{"formula": "Cu2GeS2Te", "sg": "Imm2, no. 44", "case": "ε_[010] = +2%, uniaxial", "xc": "r2SCAN-L", "volume [Å3/atom]": 21.3}
{"formula": "Ba3BPO3", "sg": "P6_3/mmc, no. 194", "xc": "LDA", "calculated bandgap energy [eV]": 1.22}
{"formula": "Co2Pt8ZnCd", "sg": "I4/mmm, no. 139", "case": "under 5 GPa pressure", "xc": "r2SCAN", "net magnetic moment μ [Bohr magnetons per atom]": 0.47}
{"formula": "Cd3HgS2Te2", "sg": "P3m1", "case": "+2% uniaxial strain along [0001]", "xc": "HSE06", "remark": "doubtful: the gap is so narrow that the bands may be crossed or inverted", "calculated minimum vertical band gap [eV]": 0.122}
{"formula": "K2Ca2SbAs", "sg": "P4mm, no. 99", "xc": "MACE-MPA-0+D3(BJ) (machine-learned potential)", "softest optical mode frequency at q = 0 (negative if unstable) [cm^-1]": 67.37}
{"formula": "Al5P2AsSb2", "sg": "R3m, no. 160", "case": "biaxial ε_∥ = -2%, (0001) plane", "xc": "PET-OMat-S (machine-learned potential)", "remark": "without LO-TO splitting", "top zone-centre optical mode [cm^-1]": 430}
{"formula": "titania", "sg": "I4/m, no. 87", "case": "fixed GeO2 cell", "xc": "GW (G0W0 from r2SCAN)", "calculated bandgap energy [eV]": 4.38, "measured": "unstrained TiO2 (phase not stated): band gap 3.0 eV (298 K)"}
{"formula": "nickel diselenide", "sg": "P-3m1, no. 164", "xc": "r2SCAN+D3(BJ)", "remark": "without LO-TO splitting", "top zone-centre optical mode [cm^-1]": 276}
{"formula": "H", "sg": "Pa-3", "case": "at 4 GPa", "xc": "RS-DDH", "calculated bandgap energy [eV]": 12.53, "measured": "H2 (solid, P63/mmc): optical gap 10.9 eV (electronic excitation threshold at zero pressure)"}
{"formula": "Ca6Pd2SbAu3", "sg": "Immm", "xc": "PBEsol", "v_L (polycrystal) [km s⁻¹]": 3.523, "aggregate shear-wave velocity V_S [km s⁻¹]": 1.835, "elastic Debye temperature θ_D [K]": 215.2}
{"formula": "RbMgAgTe2", "sg": "I-4m2", "case": "+0.5% uniaxial strain along [001]", "xc": "r2SCAN", "softest optical mode frequency at q = 0 (negative if unstable) [cm^-1]": 44.64, "orientationally averaged electronic relative permittivity ε_r,∞": 5.378, "isotropically averaged refractive index n(λ → ∞)": 2.319}
{"formula": "L12 Ni3Co", "sg": "Pm-3m, no. 221", "xc": "LDA (VWN)", "mean density of states in a window of roughly ±0.4 eV centred on E_F [states/eV per atom]": 1.437, "DOS spin polarization near E_F [%]": -70.39, "largest on-site spin moment [Bohr magnetons]": 1.684, "measured": "Ni3Co (alloy, Fm-3m): ordered moment 1.9 μB (for Co, neutron diffuse scattering)"}
{"formula": "CsKAg2Te2", "sg": "P-3m1", "xc": "PBEsol", "elastic Debye temperature θ_D [K]": 175.6}
{"formula": "Cd4S2SeTe", "sg": "R3m, no. 160", "case": "ε_[1-100] = -0.75%, uniaxial", "xc": "PBEsol", "volume [Å3/atom]": 27.7}
{"formula": "MnCuPt8", "sg": "P4/m", "xc": "r2SCAN", "remark": "not the ground state", "net magnetic moment μ [Bohr magnetons per atom]": 0.53}
{"formula": "LiAlSn", "sg": "F-43m", "case": "on the lattice of LiAlGe", "xc": "PET-OMAD-S (machine-learned potential)", "bulk modulus K [GPa]": 105}